Calculated properties

crystal, symmetry, system, theory, remark, result, measured
SnSi3Ge4, Cm, "B substituting for Si (BSi) (site 1 of 3), 1/12 substitution", LDA, -, DOS near EF (about ±0.4 eV) 0.108 states/eV per atom, -
LaRhGe3, Fmm2, "neutral Ge vacancy (5-fold site), under +1.2% of biaxial strain in the (110) plane (on the ordered crystal's own axes), 25-atom cell", optB88-vdW, -, DOS near EF (about ±0.4 eV) 0.341 states/eV per atom, -
Pd2Au3Ag intermetallic, C2/m, "(1 0 0)-oriented surface, slab thickness = 11.6 Å", r²SCAN+rVV10, doubtful, DOS near EF (about ±0.2 eV) 0.393 states/eV per atom, -
ferroelectric LiTaO3, -, "(11-20)-oriented surface, slab thickness = 5.2 Å", PBE, -, calculated bandgap energy 3.90 eV, bulk LiTaO3 (R3c): band gap = 4.7 eV
CsI, Fm-3m, "(001) surface, 3.8 Å film", HSE06, -, calculated bandgap energy 4.73 eV, "bulk CsI (phase not stated): band gap = 6.2 eV (Tl-activated, approximate)"
PtPdGeSi, Pmn21, "(1 0 0)-oriented surface, slab thickness = 3.6 Å", PBEsol, -, work function Φ 4.63 eV, -
BeBr2, P3121, "neutral Br interstitial, 27-atom cell", PBE, -, largest displacement of a host atom 1.112 angstrom, -
Sn3Ag4In5 intermetallic, Cm, -, PET-MAD-S 1.6 (machine-learned potential), -, arithmetic mean of the Voigt and Reuss shear moduli 15.68 GPa; polycrystalline Young's modulus (Hill) 43.10 GPa; highest Gamma-point phonon wavenumber of the calculated cell 167.2 1/cm; isotropic Poisson ratio (VRH) 0.375; vL (polycrystal) 3.082 km/s; transverse sound velocity vt of the polycrystalline aggregate 1.380 km/s, -
SnGeSe4, C2/m, -, r²SCAN+rVV10, doubtful: the gap is so narrow that the bands may be inverted, directionally averaged hole effective mass (harmonic mean) 0.625 m_e, -
CsKAgSbCl6, F-43m, -, PW91, -, average electron effective mass 0.35 m_e, -
cesium aluminum gallium sulfide Cs2AlGaS4, C2, -, SCAN, -, average electron effective mass 0.39 m_e, -
Pt, Fm-3m, "(1 1 1)-oriented surface, slab thickness = 4.6 Å", PBE, -, work function Φ 5.61 eV, "work function = 5.8 eV (single crystal, (111) face)"
double perovskite Ba2NdNbO6, -, -, PBEsol, -, largest local magnetic moment (spin contribution) 2.789 μB, -
PdTaNbS6, -, sheet, LDA, -, DOS near EF (about ±0.4 eV) 0.149 states/eV per atom, -
chromium phosphide CrP, P63/mmc, -, LDA, -, enthalpy of formation -0.63 eV atom⁻¹, "CrP (Pnma): formation enthalpy = -124 kJ/mol (give or take 0.044, at 298 K, by chemical transport)"
Sr4Al3InSn4 intermetallic, P3m1, -, PET-MAD-S 1.6 (machine-learned potential), -, arithmetic mean of the Voigt and Reuss shear moduli 25.77 GPa; polycrystalline Young's modulus (Hill) 63.50 GPa; highest Gamma-point phonon wavenumber of the calculated cell 276.3 1/cm; formation energy referenced to the P63/mmc phases of SrInSn and SrAlSn 6.589 meV atom⁻¹; isotropic Poisson ratio (VRH) 0.232; vL (polycrystal) 3.937 km/s, -